First-principles data

1. Mn2IrZn2PtAl2 in P-4m2: r²SCAN cell volume per atom 14 Å3/atom
2. Mg₂Sc₂Li in #139, +1% equibiaxial strain in (100): r²SCAN cell volume per atom 22 Å3/atom
3. MgCd2Hg2Te5 in I-4m2, -2% uniaxial strain along [001]: PBEsol computed bandgap energy 0.2 eV
4. NaSr₂Ca₂B₃N₆ in #69: HSE06 computed bandgap energy 3.2 eV
5. C14H14Cl2HgN2O in P-1, at 3 GPa: HSE06+D3 cell volume per atom 10 Å3/atom [experiment: C14H14Cl2HgN2O (P-1) at ambient pressure: volume 11.55 Å³/atom (293 K, diffraction)]
6. GeSb₆S₁₀ in #166, +1.5% equibiaxial strain in (0001): r2SCAN+rVV10 elastic strain energy 3.746 meV/atom, average of the two in-plane principal stresses (tension taken as positive) 1.697 GPa
7. ordered CdS₀.₂₅Se₀.₇₅ in #25: PBEsol computed Eg (direct) 0.560 eV
8. Mn3Fe2Ni2 in Imm2: MACE-MPA-0 (machine-learned potential) min. optical phonon freq. at Γ (imag. as negative) 77.11 cm⁻¹
9. Co2Pt7 in P-31m: AM05 ΔEf 0.0 eV per atom
10. Mg2PbSnSe4 in P2/m, on the lattice of Mg2PbSnS4: M06-SX computed bandgap energy 0.5 eV
11. Na₆AsPS₈ in #6, uniaxial strain ∥ [001]: +1%: r²SCAN cell parameter a 6.703 Å, unit-cell parameter b 8.476 Å, c-axis lattice parameter 7.396 Å, ρ_calc 1.977 g/cm³, average nearest-neighbor distance 2.327 Å, shortest P–neighbor distance in the first coordination shell 2.037 Å
12. ordered MoZrS₂.₅Te₁.₅ in #156: PBEsol DOS within ~0.4 eV of EF 0.420 states/eV per atom